Simulation summary

crystal  symmetry  system  method  remark  result  lab value
La2Ca2O2S3  C2/m  -  r²SCAN  -  lowest optical phonon at the zone centre (negative if imaginary) 83.28 cm⁻¹; mean electronic relative permittivity 4.473; long-wavelength refractive index (mean over directions) 2.115  -
ZrMg6O8  Fm-3m  -  vdW-DF2  -  lowest optical phonon at the zone centre (negative if imaginary) 131.6 cm⁻¹  -
InKF2Cl2  P4/mmm  -  PET-MAD-S 1.6 (machine-learned potential)  -  lowest optical phonon at the zone centre (negative if imaginary) 60.19 cm⁻¹  -
La4Ti3O12  R-3  +1.5% biaxial strain in the (0001) plane  GGA-PBEsol  -  lowest optical phonon at the zone centre (negative if imaginary) 81.22 cm⁻¹; mean electronic relative permittivity 6.098; long-wavelength refractive index (mean over directions) 2.470; birefringence (extraordinary less ordinary index) -0.182  -
GaAl2As2Sb  I-4m2  -  PET-MAD-S 1.6 (machine-learned potential)  -  lowest optical phonon at the zone centre (negative if imaginary) 70.72 cm⁻¹  -
ScMgAlO4  R3m  -  r²SCAN  -  lowest optical phonon at the zone centre (negative if imaginary) 147.3 cm⁻¹; lattice thermal conductivity across the c axis at 300 K 26.41 W/(m K)  ScMgAlO4 (R-3m): thermal conductivity 6.2 W/(m K) (295 K, dc heated bar)
PdV8  I4/mmm  -  GGA-PBEsol  -  lowest optical phonon at the zone centre (negative if imaginary) 146.2 cm⁻¹  -
InPbN  P4/nmm  -  PET-MAD-S 1.6 (machine-learned potential)  -  lowest optical phonon at the zone centre (negative if imaginary) -189.2 cm⁻¹  -
B2 AlRu  -  under uniaxial strain of -4.5% in the [111] direction  CHGNet 0.3.0 (machine-learned potential)  -  lowest optical phonon at the zone centre (negative if imaginary) 152.0 cm⁻¹  -
Au2HfMg  Fm-3m  -  SevenNet-0 (machine-learned potential)  -  lowest optical phonon at the zone centre (negative if imaginary) 54.95 cm⁻¹  -
AlGa2InN2As2  Cm  -  r²SCAN  -  lowest optical phonon at the zone centre (negative if imaginary) 55.89 cm⁻¹  -
Y2SbSe  P4/mmm  -  MACE-MPA-0 (machine-learned potential)  -  lowest optical phonon at the zone centre (negative if imaginary) 57.04 cm⁻¹  -
In5PAs2Sb2  Imm2  applied [100]–[001] shear of +3.6%  r²SCAN  -  lowest optical phonon at the zone centre (negative if imaginary) 40.06 cm⁻¹  -
ilmenite NbNaO3  -  -  GGA-PBEsol  -  lowest optical phonon at the zone centre (negative if imaginary) 158.5 cm⁻¹; mean lattice thermal conductivity at 300 K 4.511 W/(m K); lattice thermal conductivity across the c axis at 300 K 5.514 W/(m K); lattice thermal conductivity along the c axis at 300 K 2.506 W/(m K); mean lattice thermal conductivity at 300 K with a single isotope of each element 4.512 W/(m K)  -
Ba2AgBr5  C2/c  -  GGA-PBEsol  -  lowest optical phonon at the zone centre (negative if imaginary) 24.45 cm⁻¹; mean electronic relative permittivity 4.121; long-wavelength refractive index (mean over directions) 2.030  -
Sb2OSe2  C2/m  -  r2SCAN+D3(BJ)  -  lowest optical phonon at the zone centre (negative if imaginary) 36.13 cm⁻¹  -
Zn3CdTe4  Amm2  -  HSE  -  lowest optical phonon at the zone centre (negative if imaginary) 15.95 cm⁻¹  -
Sc2PN  P4/mmm  at 4.5 GPa  r²SCAN  -  lowest optical phonon at the zone centre (negative if imaginary) -174.7 cm⁻¹  -
Ta2VRh  P4/mmm  -  DFT-LDA  -  lowest optical phonon at the zone centre (negative if imaginary) 104.7 cm⁻¹  -
Co4Ti3Mn  Im-3m  -  GGA-PBEsol  -  lowest optical phonon at the zone centre (negative if imaginary) 137.2 cm⁻¹  -
Ir2FeTa  I-4m2  -  GGA-PBEsol  not the ground state  lowest optical phonon at the zone centre (negative if imaginary) 121.8 cm⁻¹  -
SrPb3Se4  Cmmm  -  r²SCAN  -  lowest optical phonon at the zone centre (negative if imaginary) 24.41 cm⁻¹  -
LuB6  Pm-3m  -  r²SCAN  -  lowest optical phonon at the zone centre (negative if imaginary) 71.94 cm⁻¹  -
Cd2MgS3  P-3m1  -  GGA-PBEsol  -  lowest optical phonon at the zone centre (negative if imaginary) 79.02 cm⁻¹; mean electronic relative permittivity 7.844; long-wavelength refractive index (mean over directions) 2.801; birefringence (extraordinary less ordinary index) -0.022  -
Sr2OsO6  P-3  -  r2SCAN+D3(BJ)  -  lowest optical phonon at the zone centre (negative if imaginary) 72.20 cm⁻¹; mean electronic relative permittivity 6.273; long-wavelength refractive index (mean over directions) 2.505  -
AlAu2Pd2  I4/mmm  -  GGA-PBEsol  -  lowest optical phonon at the zone centre (negative if imaginary) 70.83 cm⁻¹; resistivity from phonons at 300 K (in the basal plane) 5.991 μΩ cm; resistivity from phonons at 300 K (along c) 6.428 μΩ cm; electron-phonon coupling constant λ 0.228; electrons' mean free path at 300 K 20.73 nm  -
GaIn5N6  P31m  -  r²SCAN  -  lowest optical phonon at the zone centre (negative if imaginary) 92.81 cm⁻¹; mean lattice thermal conductivity at 300 K 61.09 W/(m K); lattice thermal conductivity across the c axis at 300 K 57.95 W/(m K); lattice thermal conductivity along the c axis at 300 K 67.36 W/(m K); mean lattice thermal conductivity at 300 K with a single isotope of each element 61.89 W/(m K)  -
InPdRuAl  F-43m  -  HISS+SOC  -  lowest optical phonon at the zone centre (negative if imaginary) 169.7 cm⁻¹  -
AlNiMoTa  F-43m  -  r²SCAN  -  lowest optical phonon at the zone centre (negative if imaginary) 170.0 cm⁻¹  -
CdK3H5  I4/mcm  -  GGA-PBEsol  -  lowest optical phonon at the zone centre (negative if imaginary) 52.50 cm⁻¹; mean electronic relative permittivity 3.202; long-wavelength refractive index (mean over directions) 1.790; birefringence (extraordinary less ordinary index) 0.025  -
TaAs  I4_1md  under uniaxial strain of +1.5% in the [001] direction  r²SCAN  -  lowest optical phonon at the zone centre (negative if imaginary) 122.8 cm⁻¹  -
Na3TeF  Pm-3m  under 2 GPa  r²SCAN  -  lowest optical phonon at the zone centre (negative if imaginary) 125.2 cm⁻¹; mean electronic relative permittivity 3.704; long-wavelength refractive index (mean over directions) 1.925; birefringence (extraordinary less ordinary index) 0.000  -